inverse spinel CoGa₂O₄ (Imma)
functional: PBEsol
remark: in its own antiferromagnetic order
net spin moment: 0.00 μB per atom

rutile MgF₂ (P4₂/mnm)
functional: r2SCAN+D3
remark: the highest of several in any direction
Γ-point LO phonon wavenumber: 632 cm-1

topaz-OH (Al₂SiO₄(OH)₂) (Pnma)
functional: r2SCAN0
cell volume per atom: 8.0 Å3/atom

cubic Sc2O3 (Ia-3)
functional: AM05
cell volume per atom: 11.8 Å3/atom
expt.: volume 11.92 Å³/atom (diffraction)

Ca2Ge (Pnma)
functional: r2SCAN+D4
E_f: -0.70 eV atom⁻¹

ScNi (Pm-3m)
functional: r2SCAN
cohesive energy: 4.79 eV atom⁻¹

orpiment (As₂S₃) (P2₁/c)
functional: B3LYP
remark: it relaxed far from the starting structure
cell volume per atom: 36.1 Å3/atom
expt.: volume 23.38 Å³/atom (diffraction)

BaCuSF (P4/nmm)
functional: revPBE
cell volume per atom: 20.0 Å3/atom

trirutile ZnSb₂O₆
functional: PBEsol
unit-cell parameter a: 4.696 Å
c lattice constant: 9.335 Å
expt.: a = 4.664, c = 9.263 Å (diffraction)

double perovskite La₂MgTiO₆
functional: HSEsol
optical permittivity ε_opt: 4.51

cubic HgF₂
functional: optB88-vdW
E_f: -1.51 eV atom⁻¹
expt.: formation enthalpy -422.6 kJ/mol, or -1.46 eV/atom (cubic, 298 K)

tetragonal EuVO₄ (I4₁/amd)
functional: PBE
net spin moment: 1.00 μB per atom